1. Ca3SiO in Pm-3m: r²SCAN+rVV10 atomic volume 20.5 A^3/atom [measured: Ca3SiO (Pnma): volume = 20.98 Å³/atom (diffraction)]
2. LaIBr2 in Cmc2_1, under uniaxial strain of +1% in the [100] direction: r²SCAN+D3(BJ) atomic volume 34.8 A^3/atom
3. Y2HfTi3Ir4 in C222, +1.6% uniaxial strain along [100]: HSE06 atomic volume 19.8 A^3/atom
4. CdZn3S3Te in P3m1: PET-MAD-S 1.6 (machine-learned potential) atomic volume 23.2 A^3/atom
5. Cs3RbS2 in P-4m2: optPBE-vdW atomic volume 44.3 A^3/atom
6. Co3Cu intermetallic in P4/mmm: mBEEF atomic volume 11.1 A^3/atom
7. gallium aluminum arsenide (Ga2AlAs3) in I-4m2, under an applied pressure of 1.5 GPa: PET-OMat-S+D3(BJ) (machine-learned potential) atomic volume 22.4 A^3/atom
8. Al5P2As3 in I-4m2: PBEsol atomic volume 21.9 A^3/atom
9. t-zirconia: rigid-ion Morse (force field) (remark: doubtful) atomic volume 11.0 A^3/atom [measured: volume = 11.16 Å³/atom (diffraction)]
10. MgZrIrCo intermetallic in F-43m: WC atomic volume 15.3 A^3/atom
11. MgSe (magnesium selenide) in P4/nmm: MACE-MPA-0+D3(BJ) (machine-learned potential) (remark: doubtful: it relaxed to a cell whose proportions differ from the given one's by over 8%) atomic volume 22.4 A^3/atom
12. Be3Cd2S2Te3 in R3m: PBEsol atomic volume 23.1 A^3/atom
13. Fe2Pb2OS2F2 in I4/mmm, under an applied pressure of 4 GPa: r2SCAN atomic volume 15.8 A^3/atom
14. In3Y6PN2 in C2/m: HSE12s atomic volume 22.7 A^3/atom
15. Bi3Sb2Se in P-3m1: PBEsol atomic volume 29.9 A^3/atom
16. Sb2GeO5 in Cmc2_1: SG4 atomic volume 13.9 A^3/atom
17. indium gallium aluminum phosphide (InGaAl2P4) in Cm: MACE-MPA-0+D3(BJ) (machine-learned potential) atomic volume 21.6 A^3/atom
18. CsOsF6 (cesium hexafluoroosmate(V)) in R-3: HSE06 (remark: doubtful: two programs disagree under PBEsol) atomic volume 19.7 A^3/atom
19. thallium zinc indium chloride (TlZnInCl6) in P312: r2SCAN atomic volume 28.8 A^3/atom
20. Ni3Sb in P63/mmc: optPBE-vdW atomic volume 13.2 A^3/atom [measured: Ni3Sb (Pmmn): volume = 13.02 Å³/atom (diffraction)]
21. TaPd2Zn intermetallic in Fmmm: PET-OMat-S (machine-learned potential) atomic volume 15.4 A^3/atom
22. thallium aluminum sulfide (TlAlS2) in C2/c: PBEsol atomic volume 23.9 A^3/atom
23. MgZrCuAg intermetallic in F-43m: SevenNet-0 (machine-learned potential) atomic volume 17.9 A^3/atom
24. LuSr2PO6 in Fm-3m, initial space group: Fm-3m: r2SCAN atomic volume 11.7 A^3/atom